* CTe3S in Cm, monoclinic: rev-vdW-DF2 enthalpy of formation 0.67 eV per atom
* YZn2 in Fd-3m, cubic: PBEsol enthalpy of formation -0.36 eV per atom [experiment: YZn2 (Imma): formation enthalpy -143.8 kJ/mol (powder, 298 K, zinc vapour pressure by dew point)]
* Ge2SSe in P1: r²SCAN+rVV10 enthalpy of formation -0.27 eV per atom
* coesite (silica), under biaxial strain of -3% in the (001) plane: PBEsol cell parameter a 6.961 Å, b lattice parameter 12.07 Å, lattice parameter c 7.192 Å, D_calc 3.002 g cm⁻³, average nearest-neighbor distance ⟨dNN⟩ 1.609 Å, shortest O nearest-neighbour distance 1.586 Å [experiment: SiO2 (moganite, monoclinic I2/a, C2/c): a = 8.711, b = 4.864, c = 10.714 Å (100 K, synchrotron X-ray powder diffraction, on the paper's own axes); unstrained SiO2 (α tridymite, C2/c): density 2270 kg/m³]
* EuO in Fm-3m, +1% uniaxial strain along [111], other dimensions held: LAK net magnetic moment μ 3.50 μ_B/atom [experiment: unstrained EuO (rock-salt, Fm-3m): saturation moment per atom 3.4 μB]
* TaZrSi2 in R-3m, -2% biaxial strain in the (0001) plane: MACE-MPA-0 (machine-learned potential) lowest zone-centre optic mode frequency (negative when imaginary) 134.7 1/cm
* Hf4AuCuAl6 in C2/m: MACE-MPA-0 (machine-learned potential) average volume per atom 17.2 Å³/atom
* LaMnRuSi2 in I-4m2: LDA calculated bandgap energy 0.00 eV
* HfPbSe2Te2, sheet, on the lattice of HfSnSe2Te2: PBE electronic density of states near the Fermi level (within about 0.2 eV) 0.392 states/eV per atom
* Cs2SnBr6 (cesium hexabromostannate) in Fm-3m, cubic, cell parameters taken from Cs2SnI6: LDA VRH Poisson's ratio 0.095, polycrystalline longitudinal sound velocity 1.175 km s⁻¹, polycrystalline shear wave velocity 0.786 km s⁻¹, elastic Debye temperature θD 74.87 K
* NiFe in P-6m2, -0.8% uniaxial strain along [1-100]: SevenNet-l3i5 (machine-learned potential) average volume per atom 11.2 Å³/atom [experiment: unstrained NiFe (P4/mmm): volume 11.49 Å³/atom (diffraction)]
* wurtzite cadmium selenide in P63mc, hexagonal: PBE+D3 average volume per atom 28.8 Å³/atom [experiment: volume 28.05 Å³/atom (diffraction)]
* Mn3FeGe4 in R3, rhombohedral, at 6 GPa: LAK electronic density of states near the Fermi level (within about 0.2 eV) 0.410 states/eV per atom, spin polarisation in the vicinity of the Fermi level -8.28 %, largest atomic spin magnetic moment 2.763 μ_B
* TiO2 (titanium dioxide) in P3121, trigonal: PBE calculated lowest direct bandgap 3.440 eV [experiment: TiO2 (anatase, I41/amd): smallest direct gap 3.5 eV]
* BaNi2GaSi in I4mm, tetragonal: MACE-MPA-0 (machine-learned potential) bulk modulus B0 48 GPa
* Na2Ba2H3F3 in P-4m2, tetragonal, at 12 GPa: PBEsol+D3(BJ) hole effective mass mh* harmonically averaged over directions 1.267 m₀